DFT results

DFT (r2SCAN) predicts that Al2Fe2Si3 [No. 1] has a volume of 14.4 Å^3/atom.
r2SCANh gives monoclinic Pb3P2O8 [No. 15] a volume of 14.3 Å^3/atom. As measured, Pb3P2O8 (C2/c) has a volume of 13.91 Å³/atom (298 K, diffraction).
r2SCAN+rVV10 predicts that Mg2LaAsS5 [No. 2] has a volume of 20.7 Å^3/atom.
r2SCAN+rVV10 gives ordered GeTe0.5Se0.5 [No. 166] a volume of 24.0 Å^3/atom.
DFT (r2SCAN) gives Li2Fe3Al3Zr2Ti2O18 [P321] a volume of 10.3 Å^3/atom.
HSE06+D3 predicts that Sn2ScSbS6 [No. 4] has a volume of 22.2 Å^3/atom.
DFT (r2SCAN) gives LiK2Sb3O9 [No. 147] a volume of 14.1 Å^3/atom.
DFT (r2SCAN) gives Ta2MgO4 [No. 58] a volume of 11.1 Å^3/atom.
DFT (r2SCAN) gives Au7Fe2Nb [No. 12] a volume of 16.6 Å^3/atom.
r2SCAN+U predicts that Y2CuMnO5 [Pmn21] has a volume of 13.8 Å^3/atom.
DFT (r2SCAN) predicts that YNiHfN3 [P4/nmm] has a volume of 11.7 Å^3/atom.
DFT (r2SCAN) gives Mn3Cr2H5 [No. 83] a volume of 7.1 Å^3/atom.